First-principles data

r²SCAN+U+rVV10 predicts that nickel tetrachloroaluminate (C2/c, no. 15) (remark: the magnetic order is undecided) has a maximum magnetic moment on an individual atom of 1.68 Bohr magnetons, a magnetisation μ_0M of 0.00 T and a ferromagnetic stabilization energy relative to the lowest competing magnetic order of 0.0 meV per magnetic atom.
r²SCAN+rVV10 predicts that Cu₃Sn₂O₅ (copper tin oxide) (P1, no. 1) has a maximum magnetic moment on an individual atom of 0.60 Bohr magnetons, a magnetisation μ_0M of 0.00 T, a modulus of the electron spin polarization P(E_F) of 0.00 % and a ferromagnetic stabilization energy relative to the lowest competing magnetic order of -58 meV per magnetic atom.
HSE06 gives γ-sodium ferrite a maximum magnetic moment on an individual atom of 3.74 Bohr magnetons, a magnetisation μ_0M of 0.00 T and a ferromagnetic stabilization energy relative to the lowest competing magnetic order of -289 meV per magnetic atom. Experiment gives NaFeO2 (R-3m) a saturation moment per atom of 1.25 μB (in a saturating field, pulsed-field magnetization to 25 T). Experiment gives NaFeO2 (β, Pna21) an ordered moment of 4.2 μB (for Fe, 290 K).
r2SCAN predicts that the Cr-Co-Ga compound Cr₄Co₇Ga₃ (R3̄m, no. 166) (remark: the magnetic order is undecided) has a maximum magnetic moment on an individual atom of 1.78 Bohr magnetons, a magnetisation μ_0M of 0.89 T, a modulus of the electron spin polarization P(E_F) of 80 % and a ferromagnetic stabilization energy relative to the lowest competing magnetic order of 0.0 meV per magnetic atom.
r²SCAN+rVV10 predicts that Ti₃CrSe₆S₂ (R3̄m, no. 166) (remark: the magnetic order is undecided) has a maximum magnetic moment on an individual atom of 2.71 Bohr magnetons, a magnetisation μ_0M of 0.00 T, a modulus of the electron spin polarization P(E_F) of 0.00 % and a ferromagnetic stabilization energy relative to the lowest competing magnetic order of -14 meV per magnetic atom.
r2SCAN gives Zr2Mn2Rh6Ga3Sn (R3m) a maximum magnetic moment on an individual atom of 3.92 Bohr magnetons, a magnetisation μ_0M of 0.00 T, a modulus of the electron spin polarization P(E_F) of 17 % and a ferromagnetic stabilization energy relative to the lowest competing magnetic order of -108 meV per magnetic atom.
r2SCAN gives TiIrO4 (Cmmm) (remark: the magnetic order is undecided) a maximum magnetic moment on an individual atom of 0.19 Bohr magnetons, a magnetisation μ_0M of 0.01 T, a modulus of the electron spin polarization P(E_F) of 0.00 % and a ferromagnetic stabilization energy relative to the lowest competing magnetic order of -2 meV per magnetic atom.
r2SCAN gives Ti₃Nb₅S₁₂ (titanium niobium sulfide) (P321, no. 150) (remark: the magnetic order is undecided) a maximum magnetic moment on an individual atom of 0.64 Bohr magnetons, a magnetisation μ_0M of 0.05 T, a modulus of the electron spin polarization P(E_F) of 59 % and a ferromagnetic stabilization energy relative to the lowest competing magnetic order of 0.0 meV per magnetic atom.
r2SCAN gives Fe5ZnAl9 (I4) a maximum magnetic moment on an individual atom of 1.11 Bohr magnetons, a magnetisation μ_0M of 0.00 T, a modulus of the electron spin polarization P(E_F) of 0.00 % and a ferromagnetic stabilization energy relative to the lowest competing magnetic order of -27 meV per magnetic atom.
r²SCAN+rVV10 gives Y₂CoSe₄ (yttrium cobalt selenide) (Fd3̄m, no. 227) a maximum magnetic moment on an individual atom of 2.45 Bohr magnetons, a magnetisation μ_0M of 0.00 T and a ferromagnetic stabilization energy relative to the lowest competing magnetic order of -16.3 meV per magnetic atom.
r2SCAN predicts that Na3FeSc2Ir2O9 (P-6m2) (remark: the magnetic order is undecided) has a maximum magnetic moment on an individual atom of 3.68 Bohr magnetons, a magnetisation μ_0M of 0.10 T and a ferromagnetic stabilization energy relative to the lowest competing magnetic order of -324 meV per magnetic atom.
r2SCAN gives Sc₄Ni₂In₃Si (scandium nickel indium silicide) (Pmm2, no. 25) a maximum magnetic moment on an individual atom of 0.34 Bohr magnetons, a magnetisation μ_0M of 0.00 T, a modulus of the electron spin polarization P(E_F) of 0.00 % and a ferromagnetic stabilization energy relative to the lowest competing magnetic order of -9 meV per magnetic atom.
HSE06 gives Os₃TiSc₂Bi₃Rb₂O₁₈ (P3, no. 143) a maximum magnetic moment on an individual atom of 1.35 Bohr magnetons, a magnetisation μ_0M of 0.00 T and a ferromagnetic stabilization energy relative to the lowest competing magnetic order of -63.7 meV per magnetic atom.
r2SCAN gives the U-Nb compound UNb₃ (P2₁/m, no. 11) (remark: the magnetic order is undecided) a maximum magnetic moment on an individual atom of 0.37 Bohr magnetons, a magnetisation μ_0M of 0.03 T, a modulus of the electron spin polarization P(E_F) of 3 % and a ferromagnetic stabilization energy relative to the lowest competing magnetic order of 0.0 meV per magnetic atom.
r²SCAN+U predicts that CoCuB₂O₅ (P2₁/c, no. 14) has a maximum magnetic moment on an individual atom of 2.55 Bohr magnetons and a ferromagnetic stabilization energy relative to the lowest competing magnetic order of -15 meV per magnetic atom.
r²SCAN+U predicts that CrTiO₄ (chromium titanium oxide) (I4₁/a, no. 88) has a maximum magnetic moment on an individual atom of 1.82 Bohr magnetons, a magnetisation μ_0M of 0.39 T, a modulus of the electron spin polarization P(E_F) of 100 % and a ferromagnetic stabilization energy relative to the lowest competing magnetic order of 7 meV per magnetic atom.